{"formula": "YScAlN₃", "sg": "P3m1, trigonal", "case": "(0001)-plane biaxial strain: +0.5%", "xc": "r2SCAN0", "calculated smallest direct gap [eV]": 3.656}
{"formula": "rock salt sodium iodide", "case": "at a pressure of 0.5 GPa", "experiment": "NaI (Fm-3m) at ambient pressure: band gap 5.9 eV (300 K, Tl-activated scintillator)", "xc": "DFT (LDA)", "calculated smallest direct gap [eV]": 3.435}
{"formula": "K₄AgAlSn₂", "sg": "C2/m, monoclinic", "xc": "revPBE", "calculated smallest direct gap [eV]": 0.573}
{"formula": "ordered Ba₀.₅Sr₀.₅ZrO₃", "sg": "Amm2, orthorhombic", "case": "(001)-plane biaxial strain: -1.5%", "xc": "DFT (LDA)", "calculated smallest direct gap [eV]": 3.416}
{"formula": "ordered CdS₀.₇₅Se₀.₂₅", "sg": "Pmm2, orthorhombic", "case": "(001)-plane biaxial strain: +0.8%", "xc": "PBEsol0", "calculated smallest direct gap [eV]": 2.193}
{"formula": "1T-hafnium(IV) sulfide", "sg": "P3̄m1, trigonal", "case": "[11̄00]–[0001] shear strain: +2.25%", "xc": "GW (G₀W₀@PBE)", "calculated smallest direct gap [eV]": 2.795}
{"formula": "wurtzite boron monophosphide", "sg": "P6₃mc, hexagonal", "experiment": "BP (F-43m): smallest direct gap 4.25 eV (film, photo- and electroreflectance)", "xc": "GW (G₀W₀@PBE)", "calculated smallest direct gap [eV]": 3.613}
{"formula": "dicesium trisulfide", "sg": "Cmc2₁, orthorhombic", "xc": "PBE0@PBE", "calculated smallest direct gap [eV]": 3.208}
{"formula": "Na₂SrGeS₄", "sg": "I4̄2m, tetragonal", "case": "[001] axis strained uniaxially by +1.5%", "experiment": "unstrained Na2SrGeS4 (R3c): band gap 3.8 eV (powder, optical absorption edge)", "xc": "r2SCAN+D3(BJ)", "calculated smallest direct gap [eV]": 2.904}
{"formula": "zirconium(IV) selenide", "sg": "P4₂/nmc, tetragonal", "experiment": "ZrSe2 (P-3m1): smallest direct gap 1.61 eV", "xc": "DFT-HSE06", "calculated smallest direct gap [eV]": 1.259}
{"formula": "zirconium disulphide", "sg": "P4₂/nmc, tetragonal", "xc": "GFN1-xTB (tight binding)", "calculated smallest direct gap [eV]": 0.728}
{"formula": "cubic barium zirconium oxide", "sg": "Pm3̄m, cubic", "case": "+2.4% [111] uniaxial strain, lateral dimensions fixed", "experiment": "unstrained BaZrO3 (cubic perovskite, Pm-3m): smallest direct gap 4.89 eV (UV-visible transmittance)", "xc": "DFT (LDA)", "calculated smallest direct gap [eV]": 3.188}